First-principles data

Q: What does DFT-LDA give for the tetragonal InGaTe5(100) surface (I-4) (11.9-Å-thick slab)?
A: The calculated band gap is 0.9 eV.

Q: What does GGA-PBE give for the orthorhombic Fe3CoNi2(110) surface (Pmmm) (6.2-Å-thick slab)?
A: The calculated band gap is 0.0 eV.

Experimentally, bulk Ru (hexagonal, P63/mmc) has a band gap of 0 eV (a metal, no gap).
Task: estimate the WC result for the hexagonal close-packed Ru(0001) surface (6.4-Å-thick slab).
Answer: calculated band gap 0.0 eV

Q: What does RPBE give for the hexagonal Zn3SSe2(10-10) surface (P6_3mc) (6.9-Å-thick slab)?
A: The calculated band gap is 2.1 eV.

Q: What does HSE06@PBE give for cubic ordered Zn0.75Cd0.25Te (P-43m)?
A: The calculated band gap is 1.9 eV.

Experimentally, bulk AlAs (zincblende, F-43m) has a band gap of 2.13 eV (300 K, indirect).
Task: estimate the HSE06@PBE result for the SC16 AlAs(001) surface (7.0-Å-thick slab).
Answer: calculated band gap 2.4 eV

Q: What does HSE03 give for cubic ordered Mg0.75Cd0.25O (P-43m)?
A: The calculated band gap is 3.4 eV.

Task: estimate the PBE0@PBE result for K2WO4 (C2/m).
Answer: calculated band gap 7.0 eV

As measured, YTaO4 (P2/c) has an optical gap of 5.1 eV (at an unstated temperature, from absorption and luminescence, on a powder).
Task: estimate the HSE06@PBE result for the (010) surface of M'-YTaO4 (P2/c) (5.4 Å film).
Answer: calculated band gap 6.6 eV

In the lab, BiInSe3 (alloy, R-3m) shows a band gap of 0.85 eV (film, optical).
Task: estimate the HSE06@PBE result for a 2D form of rhombohedral BiInSe3 (R3m) (2-layer stack).
Answer: calculated band gap 1.2 eV

Q: What does HSE give for the monoclinic Pb6S3SeTe2(100) surface (C2/m) (6.6-Å-thick slab) (remark: doubtful: the step to a band edge, which was taken from another method's bands, may not hold here)?
A: The calculated band gap is 0.5 eV.

Measurements on bulk In0.8Ga0.2P (alloy, F-43m) find a band gap of 1.54 eV (single crystal, 300 K, direct, absorption).
Q: What does GGA-PBE give for the rhombohedral ordered In0.8Ga0.2P(11-20) surface (R3m) (8.2-Å-thick slab)?
A: The calculated band gap is 1.4 eV.

As measured, In0.6Al0.4N (alloy, P63mc) has an optical gap of 2.3 eV (film, 298 K, apparent gap, high residual carrier concentration, optical transmittance).
Task: estimate the r2SCAN+rVV10 result for monoclinic ordered In0.6Al0.4N (Cm).
Answer: calculated band gap 1.1 eV

Task: estimate the GGA-PBE result for the (11-20) surface of MgCdSe2 (R3m) (4.3 Å film).
Answer: calculated band gap 2.4 eV

In experiments on bulk PdSn (B31, Pnma), the band gap is 0 eV (a metal, no gap).
Task: estimate the GGA-PBEsol result for the orthorhombic PdSn(001) surface (9.4-Å-thick slab).
Answer: calculated band gap 0.0 eV

Q: What does PW91 give for monoclinic ordered Ge1.5Si1.5N4 (Pm)?
A: The calculated band gap is 3.3 eV.